Simulation summary

formula	symmetry	case	expt.	method	remark	result
HfZr2N3	I4/mmm	-	-	SevenNet-l3i5 (machine-learned potential)	-	C<sub>44</sub> 99.60 GPa; Poisson's ratio (Hill) 0.287; longitudinal sound velocity v<sub>l</sub> (polycrystalline) 6.668 km s⁻¹; transverse acoustic velocity v<sub>T</sub> in polycrystalline form 3.644 km s⁻¹; elastic Debye temperature θ<sub>D</sub> 527.4 K
zinc-blende cadmium sulfide	-	-	band gap 2.5 eV (cubic, 298 K)	PBEsol0	-	theoretical band gap 2.47 eV
La<sub>6</sub>YLuO<sub>12</sub>	R-3	-	-	PW91	doubtful: it includes the strain energy of another functional's geometry	ΔH<sub>mix</sub> relative to La<sub>3</sub>YO<sub>6</sub> (R-3) and La<sub>3</sub>LuO<sub>6</sub> (R-3) 3.744 meV atom⁻¹
gallium(II) sulfide	R-3m	+2.4% biaxial strain in the (0001) plane	GaS (3-layer polytype, R-3m): band gap 2.55 eV (film, room-temperature photoluminescence)	PBE+D3(BJ)	-	theoretical maximum bandgap in the neighbourhood of the Fermi energy 0.821 eV; theoretical energy gap between occupied and unoccupied states 0.821 eV
L12 LaTl<sub>3</sub>	Pm-3m	point defect Cd<sub>Tl</sub>, 1 in every 24 substituted	-	PBE	doubtful	mean density of states in a window of roughly ±0.4 eV centred on E<sub>F</sub> 0.495 states/eV per atom
HfTiN<sub>2</sub>	P-6m2	-	-	PBEsol	-	average volume per atom 10.4 Å³ per atom
Sr<sub>4</sub>BiSb(100) slab	I4mm	film 5.0 angstroms in thickness	-	PBEsol	-	electron affinity χ 2.20 eV
ReCoSi<sub>2</sub>(001) slab	P2<sub>1</sub>	film 14.0 angstroms in thickness	-	PBEsol	-	work function φ 4.47 eV
BST50	P4mm	point defect N<sub>O</sub> (site 4 of 4), doped with 16.7% nitrogen	BaSrTi2O6 (alloy, Pm-3m): band gap 3.46 eV (film, optical absorption edge)	WC	-	theoretical maximum bandgap in the neighbourhood of the Fermi energy 0.811 eV; theoretical energy gap between occupied and unoccupied states 0.000 eV
wurtzite ZnS	P63mc	(11-20) surface, 5.8 Å film	ZnS (phase not stated): electron affinity 3.9 eV (300 K)	PBE+D3	-	electron affinity χ 3.52 eV
BaHfSbBi(11-20) slab	R3m	film 4.4 angstroms in thickness	-	optB88-vdW	-	E<sub>vac</sub> − E<sub>VBM</sub> 4.21 eV
Ti<sub>2</sub>CSn MAX phase(11-20) slab	-	film 6.3 angstroms in thickness	-	CHGNet 0.3.0 (machine-learned potential)	-	γ<sub>surf</sub> 1.44 J m-2
IrCo<sub>2</sub>NiAl<sub>4</sub>	Pmmm	-	-	MACE-MPA-0 (machine-learned potential)	-	bulk modulus K 199 GPa
Zn2SeTe	P3m1	(11-20) surface, 4.1 Å film	-	PBEsol	-	γ<sub>surf</sub> 0.26 J m-2
tantalum nitride	P-6m2	point defect W<sub>Ta</sub>, -2.4% (0001) epitaxial strain, dopant fraction 1/18	-	PBEsol	-	mean density of states in a window of roughly ±0.4 eV centred on E<sub>F</sub> 0.072 states/eV per atom
WC-type NbN	P-6m2	-	NbN (hexagonal): formation enthalpy -56.8 kcal/mol	PW91	doubtful: it includes the strain energy of another functional's geometry	ΔE<sub>f</sub> -1.19 eV/atom
NbVO<sub>5</sub>(010) slab	Cm	film 9.3 angstroms in thickness	-	HSE06	-	E<sub>vac</sub> − E<sub>VBM</sub> 7.86 eV
LaIrSi3	I4mm	-	volume 17.99 Å³/atom (diffraction)	PET-OMat-S (machine-learned potential)	-	average volume per atom 18.3 Å³ per atom
Al<sub>3</sub>InO<sub>6</sub>	Cm	-	-	SevenNet-l3i5 (machine-learned potential)	-	average volume per atom 10.9 Å³ per atom
rock-salt lead telluride(001) slab	Fm-3m	film 6.4 angstroms in thickness	PbTe (cubic, Fm-3m): electron affinity 4.6 eV (298 K)	PBEsol	-	electron affinity χ 3.31 eV
TaW<sub>2</sub>N<sub>3</sub>(10-10) slab	P-62c	film 4.3 angstroms in thickness	-	PBE	-	work function φ 4.03 eV
In<sub>4</sub>PAs<sub>2</sub>Sb	R3m	point defect Vac<sub>P</sub>[0], 32-atom host supercell, chemical potentials taken from the elemental phases	-	SevenNet-0 (machine-learned potential)	-	E<sub>form</sub> 1.20 eV
MgZnO<sub>2</sub>	P3m1	point defect Vac<sub>Zn</sub>[0], 36-site supercell	-	PBEsol	-	average outward breathing displacement of the defect's nearest neighbours 0.282 angstrom; max. displacement of host atoms 0.627 angstrom
Li3Zn2SbO6	C2/m	(010) surface, 9.2 Å film	-	SevenNet-l3i5 (machine-learned potential)	-	γ<sub>surf</sub> 0.89 J m-2